Simulation summary

hexagonal BP (P$\bar{6}$m2, hexagonal), -1% [1$\bar{1}$00] uniaxial strain / r2SCAN+rVV10 (remark: without LO-TO splitting) / ω$_{max}$(Γ): 1004 1/cm; vs measured: unstrained BP (zinc blende, F-43m): highest zone-centre phonon = 794 cm⁻¹ (300 K, Raman scattering)
NbAgCo3Ni (R3m), -0.75% biaxial strain in the (0001) plane / CHGNet 0.3.0 (machine-learned potential) / softest optical mode frequency at q = 0 (negative if unstable): -78.87 1/cm
tetragonal Mn$_2$V (I4/mmm, tetragonal) / HSE / volume: 11 Å³ per atom
tetragonal O$_4$SnZr (I$\bar{4}$m2, tetragonal) / r²SCAN / a: 3.974 angstrom / unit cell dimension c: 10.73 angstrom / mass density: 5.369 g cm⁻³ / average nearest-neighbor distance: 2.060 angstrom / minimum Sn–neighbor distance d$_{min}$: 2.051 angstrom
NiAs-type CuSn (P6$_3$/mmc, hexagonal), biaxially strained by +2.4% in the (10$\bar{1}$0) plane, cell otherwise fixed / GGA-PBEsol (remark: without LO-TO splitting) / ω$_{max}$(Γ): 203 1/cm
rhombohedral BeSSe$_4$Zn$_4$ (R3m, rhombohedral) / r²SCAN / softest optical mode frequency at q = 0 (negative if unstable): 42.42 1/cm
zincblende SeZn / TM / volume: 22 Å³ per atom; vs measured: volume = 22.76 Å³/atom (diffraction)
Sr4GeSeI2 (P2/m) / PET-OMat-S (machine-learned potential) / formation energy per atom: -1.4 eV/atom
trigonal NiSe$_2$ (P$\bar{3}$m1, trigonal), +1.2% isotropic strain within the (0001) plane / HSE06+D3(BJ) (remark: without LO-TO splitting) / ω$_{max}$(Γ): 294 1/cm
PtPd2 (Cmcm), -4.5% uniaxial strain along [001], other dimensions held / EAM (force field) / softest optical mode frequency at q = 0 (negative if unstable): 105.7 1/cm
trigonal GeSe$_2$Sn$_2$Te (P3m1, trigonal) / HSE / calculated minimum direct band gap: 0.577 eV / hole effective mass (harmonic mean over directions): 0.146 m_0
trigonal Al$_6$AsN$_2$P$_3$ (P3m1, trigonal) / GGA-PBEsol / volume: 17 Å³ per atom
BaAgGe (P-6m2) / r²SCAN / mass density: 6.086 g cm⁻³ / average nearest-neighbor distance: 2.930 angstrom / a: 4.508 angstrom / unit cell dimension c: 4.926 angstrom / average distance from the Ag site to its 3 nearest neighbors: 2.603 angstrom
triclinic ordered TiSnTe$_{1.5}$S$_{0.5}$Se$_2$ (P1, triclinic) / PBEsol0 / calculated minimum direct band gap: 1.765 eV
orthorhombic Mo$_3$Rh$_5$ (Amm2, orthorhombic) / HSE12 / calculated electronic band gap: 0.0 eV
Pd4Ag4AlGa (Cmmm) / GGA-PBEsol / formation energy per atom: -0.4 eV/atom
monoclinic H$_8$PdPtSr$_2$ (C2/m, monoclinic) / r²SCAN / direction-averaged optical dielectric constant: 4.876 / long-wavelength refractive index n$_∞$ averaged over polarisation directions: 2.208
trigonal HfS$_6$Ti$_2$ (P$\bar{3}$1m, trigonal) / vdW-DF-C09 / formation energy per atom: -1.7 eV/atom
trigonal HgMg$_5$O$_6$ (P$\bar{3}$m1, trigonal) / PET-OMAD-S (machine-learned potential) / volume: 10 Å³ per atom
Mn8B3C (P422) / r²SCAN / density of states N(E) averaged over approximately E$_F$ ± 0.4 eV: 1.007 states/eV per atom / maximum phonon frequency at Γ (simulation cell): 634.6 1/cm
rock-salt ScN (Fm-3m), +1.5% uniaxial strain along [111] / SOGGA / volume: 11 Å³ per atom; vs measured: unstrained ScN (Fm-3m): volume = 10.94 Å³/atom (diffraction)
tetragonal Ni$_3$Sn (I4/mmm, tetragonal), biaxially strained by -3% in the (110) plane, cell otherwise fixed / GGA-PBEsol / density of states N(E) averaged over approximately E$_F$ ± 0.2 eV: 0.573 states/eV per atom / ⟨v$_F$⟩: 4.369 10⁵ m/s / strain energy E$_s$: 32.71 meV atom⁻¹ / avg. in-plane stress (+ = tension): -15.22 GPa
trigonal S$_4$Se$_6$Sn$_4$Ti (P3m1, trigonal) / r2SCAN+D3(BJ) / hole effective mass (harmonic mean over directions): 1.352 m_0
tetragonal Bi$_2$SiZn (I$\bar{4}$2d, tetragonal) / PET-OMat-S (machine-learned potential) / formation energy per atom: 0.2 eV/atom
orthorhombic NbO$_5$V (Pmn2$_1$, orthorhombic), +0.8% isotropic strain within the (001) plane / r²SCAN / a: 3.729 angstrom / b-axis length: 4.061 angstrom / unit cell dimension c: 12.24 angstrom / mass density: 4.011 g cm⁻³ / average nearest-neighbor distance: 1.761 angstrom / shortest V–neighbor distance in the first coordination shell: 1.581 angstrom
L12 Ir$_3$Ta, under 6 GPa / HISS (remark: without LO-TO splitting) / ω$_{max}$(Γ): 206 1/cm
trigonal Se$_4$Te$_2$TiW$_2$ (P3m1, trigonal), at the lattice parameters of W$_2$CrSe$_4$Te$_2$ / PBEsol+DMFT / calculated electronic band gap: 0.0 eV
Ta2NbAsB2 (Amm2) / GGA-PBEsol / softest optical mode frequency at q = 0 (negative if unstable): 70.86 1/cm
tetragonal ordered CdS$_{0.4}$Se$_{0.2}$Te$_{0.4}$ (I$\bar{4}$m2, tetragonal) / GGA-PBEsol / softest optical mode frequency at q = 0 (negative if unstable): 27.65 1/cm / average lattice thermal conductivity at 300 K: 3.717 W/(m K) / 300 K lattice thermal conductivity (LTC) transverse to the c axis: 4.269 W/(m K) / orientation-averaged phonon thermal conductivity at 300 K for isotopically pure material: 3.776 W/(m K)
orthorhombic Ca$_2$PPt (Amm2, orthorhombic) / HSE / bulk modulus: 63 GPa
triclinic Mg$_2$O$_7$V$_2$ (P$\bar{1}$, triclinic), -2% isotropic strain within the (010) plane / GGA-PBEsol (remark: without LO-TO splitting) / ω$_{max}$(Γ): 1035 1/cm
orthorhombic CHf$_2$N$_3$V$_2$ (Cmmm, orthorhombic) / GGA-PBEsol / room-temperature resistivity: 35 μΩ cm